Simulation summary

Calculations on AgAl3As2Se2 (space group P-4m2) with PBEsol (remark: without LO-TO splitting) yield a maximum zone-center phonon frequency (no LO-TO splitting) of 392 1/cm.
With N12, we obtain for Sn2Ge9Pb (space group P3m1) an average volume per atom of 26 Å^3/atom.
Calculations on MoPt2-type VPt2 (-2.25% (010) biaxial strain) with r2SCAN yield a lowest Γ-point phonon frequency excluding acoustic modes (imaginary reported as negative) of 107.5 1/cm.
Calculations on InGa3Sb2As2 (space group R3m) with HSE06 (remark: doubtful: it includes the strain energy of another functional's geometry) yield an enthalpy of formation of -0.3 eV per atom.
Calculations on Sr2O5I (space group C2) with r²SCAN+D3(BJ)-ATM yield a density of electronic states g(E) within roughly 0.2 eV on either side of the Fermi level of 0.436 states/eV per atom.
Calculations on AgHg2LuSe2S2 (space group Cm) with MS0 yield an enthalpy of formation of -0.7 eV per atom.
With PBEsol+D3(BJ), we obtain for KInSi (potassium indium silicide) (space group P-6m2) (same cell size and shape as KGaSi) a calculated energy gap of 0.0 eV.
With PET-OMAD-S (machine-learned potential), we obtain for the Mg-Pt-Ag-In compound MgPtAgIn (space group F-43m) a G_Hill of 28.97 GPa, a Hill-averaged Young's modulus of 79.80 GPa, an elastic constant C11 of 119.4 GPa, an elastic constant C12 of 102.9 GPa, an elastic constant C44 of 62.41 GPa and a Poisson's ratio (Hill) of 0.377.
With r2SCAN, we obtain for the Pt-Fe compound PtFe2 (space group Fm-3m) a theoretical density of 10.18 g/cm^3, an average nearest-neighbor distance of 2.533 Å, an a-axis length of 5.849 Å and a mean distance between the iron site and the 4 closest atoms of 2.533 Å.
Calculations on the Sc-Co-Pb compound ScCo2Pb (space group Fm-3m) with HSE03 (remark: doubtful) yield a G_Hill of 47.53 GPa, a Hill-averaged Young's modulus of 120.1 GPa, an elastic constant C11 of 123.7 GPa, an elastic constant C12 of 64.84 GPa, an elastic constant C44 of 65.54 GPa and a Poisson's ratio (Hill) of 0.263.
Calculations on CaHgAsCl (space group R-3m) with r²SCAN+D3(BJ) yield an average volume per atom of 25 Å^3/atom.
With HISS, we obtain for SiO2 (space group P21) a calculated Eg (direct) of 8.425 eV. As measured, SiO2 (P42/mnm) has an optical gap of 8.75 eV (single crystal, 290 K, optical absorption threshold).
With MS-B86bl, we obtain for In2GaP2Sb (space group P3m1) an average volume per atom of 27 Å^3/atom.
Calculations on 2H-SiC (shear strain of +3.6% between the [11-20] and [1-100] directions) with optB88-vdW yield a calculated Eg (direct) of 3.871 eV. Experiment gives unstrained SiC (cubic, F-43m) a smallest direct gap of 6.0 eV (300 K).
Calculations on SnGeSi4 (space group P3m1) with HSE06 yield a bulk modulus B0 of 80 GPa.
Calculations on HfNbC2 (hafnium niobium carbide) (space group Pmmn) with r2SCAN yield an average volume per atom of 12 Å^3/atom.